First-principles data

crystal; symmetry; system; measured; functional; remark; result
PbCaHfSnO6; F-43m; -; -; MACE-MPA-0 (machine-learned potential); -; mean atomic volume 14 Å3/atom
tetragonal hafnium zirconium selenide (HfZr3Se8); #115; at 1.5 GPa; -; PET-MAD-S 1.6 (machine-learned potential); -; mean atomic volume 24 Å3/atom
rhombohedral Sb2SeTe2; #160; -0.5% uniaxial strain along [1-100]; -; PBE+D3(BJ); -; mean transverse normal strain 0.210 %
monoclinic tantalum tin telluride (TaSnTe4); #10; -; -; PBE+D3(BJ); -; formation energy -0.2 eV atom⁻¹
tetragonal Cu4As2S; #123; -; -; optB88-vdW; -; calculated electronic band gap 0.0 eV
rock-salt zirconium(III) nitride; #225; +0.8% biaxial strain in the (001) plane; -; PBEsol; without LO-TO splitting; highest Γ-point phonon frequency 507 cm^-1
hexagonal Sc3SiVO9; #173; -; -; PBE+U; -; mean atomic volume 11 Å3/atom
cubic diberyllium carbide; #225; +2.4% biaxial strain in the (110) plane; -; HSE06@PBE; -; calculated direct band gap 4.546 eV
rhombohedral Li-Ag-Zn-Sn compound Li4Ag2ZnSn; #160; -; -; PW91; -; electronic DOS in a window of about ±0.2 eV centered on the Fermi energy 0.268 states/eV per atom
monoclinic Ti-W-Al compound TiWAl6; #12; -; -; optB88-vdW; -; electronic DOS in a window of about ±0.2 eV centered on the Fermi energy 0.225 states/eV per atom
orthorhombic CdSbSnI; #59; -; -; LDA; -; mean atomic volume 29 Å3/atom
monoclinic gallium tantalum selenide (GaTaSe4); #10; +3% uniaxial strain along [001]; -; PBE+D3(BJ); -; "unit-cell edge length a 5.824 Å; b 3.501 Å; c lattice constant 6.702 Å; crystallographic density D_x 6.886 g/cm3; mean distance to the closest neighbouring atom 2.560 Å; minimum distance from Ta to its nearest neighbors 2.577 Å"
cubic Zr3SiO8; #215; +3.6% uniaxial strain along [110]; -; r2SCAN; doubtful; hole effective mass (harmonic mean over directions) 2.827 m_0
rhombohedral Ba2PCl; #166; +4.5% uniaxial strain along [1-100], other dimensions held; -; PBE; -; "elastic strain energy 11.91 meV atom⁻¹; axial stress under uniaxial loading (tensile positive) 2.228 GPa"
zinc-blende CdS; F-43m; -; volume = 24.81 Å³/atom (diffraction); PBE; -; mean atomic volume 26 Å3/atom
GeC; P3m1; -4.5% biaxial strain in the (0001) plane; -; r2SCAN; -; mean atomic volume 11 Å3/atom